First-principles data

r2SCAN+rVV10 gives SnIr2S3 (P21) a V/N of 16.9 Å^3/atom.
r2SCAN meta-GGA predicts that monoclinic cesium copper hydride (CsCuH2) (#15) has a density of 4.23 g/cc, a formation energy with respect to competing phases of -41 meV/atom and an E_coh of 2.52 eV atom⁻¹.
r2SCAN+rVV10 predicts that orthorhombic Li4MnNH3 (#59) has a largest site-resolved magnetic moment of 2.76 μB, a μ_0M_s of 0.00 T and an absolute DOS spin polarization at E_F of 0.0 %.
r2SCAN meta-GGA predicts that EuMgPd (Pnma) has a V/N of 23.4 Å^3/atom. When EuMgPd (Pnma) is measured, the volume is 23.96 Å³/atom (diffraction).
r2SCAN meta-GGA predicts that Li3SF (Pm-3m) has a density of 2.10 g/cc, a formation energy with respect to competing phases of 81 meV/atom and an E_coh of 3.81 eV atom⁻¹.
HSE06+D3 predicts that cubic cesium thallium copper fluoride (Cs2TlCuF6) (#225) has a calculated bandgap of 2.04 eV.
DFT (PBE) gives CeCo4B4-type LuRh4B4 a density of 10.00 g/cc, a formation energy with respect to competing phases of 16 meV/atom, an E_coh of 6.35 eV atom⁻¹ and an electronic density of states at the Fermi level N(E_F) of 0.47 per eV per atom.
DFT-LDA predicts that tetragonal barium chromium protactinium oxide (Ba2CrPaO6) (#127) (compare: structure) has a volume in the local-density approximation of 13.85 Å^3/atom, an E_f (LDA) of -3.234 eV atom⁻¹ and a largest magnetic moment on any atom from DFT-LDA of 2.20 μB.
r2SCAN meta-GGA predicts that β-RbSiH3 has a calculated bandgap of 2.29 eV.
PBEsol+U+V gives monoclinic calcium nickel fluoride (CaNiF5) (#15) (element: Ni) a mean linear-response U of 7.93 eV, an average metal–ligand intersite Hubbard V from linear response of 1.51 eV and a PBEsol+U+V d-orbital weight at the VBM of 6 %.
DFT (PBEsol) predicts that tetragonal yttrium manganese iron silicide (Y2MnFe2Si5) (#128) has a formation enthalpy of -0.76 eV atom⁻¹.
r2SCAN+rVV10 predicts that cubic cesium iron bromide (Cs2FeBr6) (#225) has an energy required to release solid Br of 0.15 eV per Br atom and a mass of bromine liberated in step 1 relative to initial sample mass of 10.0 %.
r2SCAN meta-GGA gives hexagonal titanium tantalum carbide (TiTa2C3) (#194) a net magnetic moment μ of 0.00 μB/atom.
r2SCAN meta-GGA gives rhombohedral UO2F2 (#166) a V/N of 16.6 Å^3/atom. Experimentally, it has a volume of 16.03 Å³/atom (diffraction).
r2SCAN+U gives rhombohedral CoTiAs2O6 (#146) a density of 4.12 g/cc.
r2SCAN meta-GGA predicts that orthorhombic lithium silver fluoride (Li2Ag5F12) (#48) has a calculated bandgap of 0.43 eV.
r2SCAN meta-GGA predicts that tetragonal tantalum manganese cobalt germanide (TaMn4Co10Ge5) (#87) has a net magnetic moment μ of 1.15 μB/atom.
r2SCAN+rVV10 gives hexagonal sodium barium antimonide (NaBaSb) (#189) a density of 4.47 g/cc, a formation energy with respect to competing phases of -80 meV/atom and an E_coh of 3.12 eV atom⁻¹.
DFT (PBE) gives tetragonal NdSF (#129) a V/N of 18.2 Å^3/atom. In the lab, NdSF (P4/nmm) shows a volume of 17.76 Å³/atom (diffraction).
r2SCAN meta-GGA gives double perovskite Sr2ZnTeO6 (#87) a density of 6.14 g/cc, a formation energy with respect to competing phases of 6 meV/atom and an E_coh of 4.67 eV atom⁻¹.
r2SCANh predicts that SrPb2TeO6 (Fm-3m) has a net magnetic moment μ of 0.00 μB/atom.
r2SCAN meta-GGA gives orthorhombic rubidium lithium beryllium oxide (RbLi3BeO3) (#65) a formation enthalpy of -2.08 eV atom⁻¹.
r2SCAN meta-GGA gives rhombohedral KAl(CO3)2 (#166) (spin-paired calculation) a V/N of 11.2 Å^3/atom.
r2SCAN meta-GGA gives FeTiF6 (R-3) a V/N of 13.7 Å^3/atom.